Simulation summary

Crystal & Space group & Case & Method & Remark & Result & experiment \\
\hline
In2Al3B3N8 & Pm & - & PBEsol & - & average electron effective mass 0.32 m_0 & - \\
Mo4S5SeTe2 & P3m1 & - & PBE+D3(BJ) & - & E_form -0.75 eV per atom & - \\
AlBAs2 & R3m & +3% uniaxial strain along [0001] & r2SCAN & without LO-TO splitting & highest phonon wavenumber at q = 0 (without LO–TO splitting) 604 cm⁻¹ & - \\
MoH & P42/mmc & on the lattice of TiH & TPSS & - & average DOS within approximately ±0.2 eV of the Fermi level 0.667 states/eV per atom; mean magnitude of the group velocity on the Fermi surface 4.311 10⁵ m/s & - \\
Mo2Se2TeS & - & two-dimensional (2D) nanosheet & PBE & - & WF 4.94 eV & - \\
CrFeCN & P3m1 & -1.6% biaxial strain in the (0001) plane & PBEsol & - & average DOS within approximately ±0.2 eV of the Fermi level 0.636 states/eV per atom; mean magnitude of the group velocity on the Fermi surface 2.358 10⁵ m/s; degree of spin polarisation around EF -28.62 %; maximum spin magnetic moment on a single atom 1.052 Bohr magnetons & - \\
ScCu2InO4 & C2/m & +1.2% biaxial strain in the (100) plane & PBEsol & - & cell volume per atom 13.4 Å3/atom & - \\
Ba2LaAl3O9 & P-3m1 & - & PET-OMat-S (machine-learned potential) & - & C44 61.29 GPa; Poisson's ratio νH in the Hill approximation 0.298; polycrystalline longitudinal elastic wave velocity vl 6.524 km/s; transverse acoustic velocity vT in polycrystalline form 3.498 km/s; Debye characteristic temperature from elastic data 509.0 K & - \\
ScRuFe2O6 & R3 & - & PBE & doubtful & E_form -1.66 eV per atom & - \\
CdPTe3 & C2/m & -2.25% uniaxial strain along [100], other dimensions held & LDA & doubtful: the gap is so narrow that the bands may be crossed or inverted & calculated lowest direct bandgap 0.336 eV & - \\
W2MoO9 & Cmmm & +2% uniaxial strain along [100] & PBE0@PBE & - & calculated lowest direct bandgap 3.056 eV & - \\
InGa2P3 & Cmc21 & -1% uniaxial strain along [100] & PBE & - & hole effective mass mh* harmonically averaged over directions 0.214 m_0; strain-induced change in total energy 0.816 meV/atom; uniaxial stress σ (positive in tension) -1.150 GPa & - \\
BaBi2Te4 & - & sheet, on the lattice of PbBi2Te4 & r2SCAN & - & electron affinity χ 4.30 eV & - \\
BiSbSe3 & - & two-dimensional (2D) nanosheet & LDA & - & frequency of the lowest Γ-point optical mode (negative values denote imaginary frequencies) 49.34 cm⁻¹ & - \\
PtPdSi2 & Pmc21 & -3% biaxial strain in the (001) plane, other dimensions held & SevenNet-0 (machine-learned potential) & - & strain-induced change in total energy 30.94 meV/atom; ⟨σ∥⟩ (tension positive) -11.63 GPa & - \\
NbWS4 & Cm & - & RPBE & - & average DOS within approximately ±0.2 eV of the Fermi level 0.447 states/eV per atom & - \\
BiSbO4 & Cmmm & - & PBEsol & - & cell volume per atom 14.3 Å3/atom & BiSbO4 (C2/c): volume = 12.86 Å³/atom (293 K, diffraction) \\
wurtzite BeO & P63mc & +1.2% biaxial strain in the (0001) plane & Tersoff (force field) & - & cell volume per atom 7.6 Å3/atom & unstrained BeO (P63mc): volume = 6.90 Å³/atom (diffraction) \\
PtMn2 & Immm & - & PET-OMat-S (machine-learned potential) & not the ground state & E_form -0.17 eV per atom & - \\
AlN & Fm-3m & -4.5% biaxial strain in the (110) plane & LAK & - & cell volume per atom 7.6 Å3/atom & unstrained AlN (P63mc): volume = 10.43 Å³/atom (diffraction) \\
MoSeTe & P-6m2 & - & PBE0@PBE & - & calculated lowest direct bandgap 1.905 eV & - \\
SnV2S6 & - & two-dimensional (2D) nanosheet, on the lattice of SnPt2S6 & PBEsol & - & maximum spin magnetic moment on a single atom 0.543 Bohr magnetons & - \\
Ca3NP & Pm-3m & - & MACE-MPA-0 (machine-learned potential) & - & Hill shear modulus 47.95 GPa; E_Hill 116.8 GPa; C11 134.0 GPa; C12 36.80 GPa; C44 47.51 GPa; Poisson's ratio νH in the Hill approximation 0.219 & - \\
Pb3Si7 & R3m & - & rVV10 & - & average DOS within approximately ±0.2 eV of the Fermi level 0.084 states/eV per atom & - \\